formula; space group; method; remark; result; experiment
ZrSc3N4; Pm-3m; PBEsol; without LO-TO splitting; maximum zone-center phonon frequency (no LO-TO splitting) 531 cm⁻¹; -
ordered Mg₀.₅Zn₀.₅O; Cm; PBEsol; -; calculated minimum direct band gap 1.934 eV; Mg0.5Zn0.5O (alloy, P63mc): band gap 4.5 eV (film)
Hf₂SnBaO₆; P4/mmm; r²SCAN; doubtful; orientationally averaged effective hole mass (harmonic average) 0.874 mₑ; -
LuK₃I₆; Fm3̄m; PBE; -; "crystal density 3.475 g/cm^3; ⟨d_NN⟩ 3.303 Å; unit cell dimension a 12.63 Å; average of the 6 shortest interatomic distances from the Lu site 2.964 Å"; -